According to r2SCAN+rVV10+SOC, orthorhombic ordered Mg0.25Hg0.5Zn0.25Te in Pmm2, #25 has a formation energy of -0.46 eV/atom. According to r2SCAN-L, BaGeSb in P-6m2 has a formation energy of -0.64 eV/atom. At the DFT-HSE06 level, beta-Nb2N shows a formation energy of -1.06 eV/atom. In experiments on Nb2N (P-31m), the formation enthalpy is -255.6 kJ/mol (298.15 K, combustion bomb calorimetry). According to rVV10, SrGaB2O6 in R-3 (remark: doubtful: it includes the strain energy of another functional's geometry) has a formation energy of -2.41 eV/atom. At the DFT-HSE06 level, orthorhombic ordered W1.5Mo1.5Al in Pmm2, #25 (remark: doubtful: it includes the strain energy of another functional's geometry) shows a formation energy of -0.15 eV/atom. According to DFT-HSE06, orthorhombic CoAsTe in Pmn2_1, #31 (remark: doubtful: it includes the strain energy of another functional's geometry) has a formation energy of -0.25 eV/atom. According to rVV10, orthorhombic InAlO3 in Cmc2_1, #36 has a formation energy of -2.36 eV/atom. At the PET-OMat-S (machine-learned potential) level, orthorhombic Cd2PbZnSTe3 in Amm2, #38 shows a formation energy of -0.35 eV/atom. According to optB88-vdW, trigonal LaScPt2Ga2 in P-3m1, #164 has a formation energy of -1.09 eV/atom. According to DFT-PBEsol, tetragonal Zr3Au2Cd in P4/mmm, #123 has a formation energy of -0.41 eV/atom. At the DFT-HSE06 level, tetragonal Mg2LaAg2 in I4/mmm, #139 shows a formation energy of -0.24 eV/atom. At the DFT-PBEsol level, Ta2BP in P63/mmc shows a formation energy of -0.91 eV/atom. At the DFT-PBEsol level, rhombohedral ordered HfSi1.5Ge2.5 in R3m, #160 shows a formation energy of 0.28 eV/atom. At the DFT-PBEsol level, pyrophanite (MnTiO3) in R-3, #148 shows a formation energy of -2.45 eV/atom. In experiments on it, the formation enthalpy is -1355.6 kJ/mol, or -2.81 eV/atom (298 K). According to DFT-HSE06, In5P2Sb3 in R3m has a formation energy of -0.21 eV/atom. According to MACE-MPA-0 (machine-learned potential), Au2Cu2Sn in I4mm has a formation energy of 0.00 eV/atom. According to DFT-r2SCAN, cubic LiTaRuPb in F-43m, #216 has a formation energy of -0.11 eV/atom. At the r2SCAN+D3(BJ) level, tetragonal TaPd6Al in P4/mmm, #123 shows a formation energy of -0.61 eV/atom. According to DFT-HSE06, monoclinic RbLiCd3O4 in Cm, #8 has a formation energy of -1.21 eV/atom. According to BEEF-vdW, tetragonal LiCuH in P4/mmm, #123 has a formation energy of 0.11 eV/atom. At the DFT-HSE06 level, CaYS2 in P4/mmm (remark: doubtful: it includes the strain energy of another functional's geometry) shows a formation energy of -2.24 eV/atom. At the BEEF-vdW level, orthorhombic NbInPb in Cmcm, #63 shows a formation energy of 0.34 eV/atom. According to vdW-DF-C09, tetragonal BaGa4Ge3 in P4/mmm, #123 has a formation energy of -0.26 eV/atom. According to DFT-PBEsol, orthorhombic WNb2C3 in Amm2, #38 has a formation energy of -0.20 eV/atom. According to TM, rhombohedral CaGeO3 in R-3, #148 has a formation energy of -2.38 eV/atom. In the lab, CaGeO3 (P-1) shows a formation enthalpy of -1280 kJ/mol (298 K, thermochemical tables). According to DFT-PBEsol, SrNiGeZn2 in Cmcm has a formation energy of -0.32 eV/atom. According to DFT-PBEsol, monoclinic ordered Sr0.5Ca1.5NBr in Pm, #6 has a formation energy of -1.52 eV/atom. According to DFT-PBEsol, cubic ordered Sr0.5Ca0.5Au in Fm-3m, #225 has a formation energy of -0.69 eV/atom. At the DFT-HSE06 level, cubic Zr3VO in Pm-3m, #221 shows a formation energy of -0.98 eV/atom. According to DFT-HSE06, orthorhombic Ca2Co4Si2GeSb in Amm2, #38 has a formation energy of -0.30 eV/atom. At the LAK level, TaRh3 in P63/mmc (remark: doubtful: it includes the strain energy of another functional's geometry) shows a formation energy of -0.54 eV/atom. According to DFT-r2SCAN, rhombohedral HgSn4S5 in R-3m, #166 has a formation energy of -0.35 eV/atom.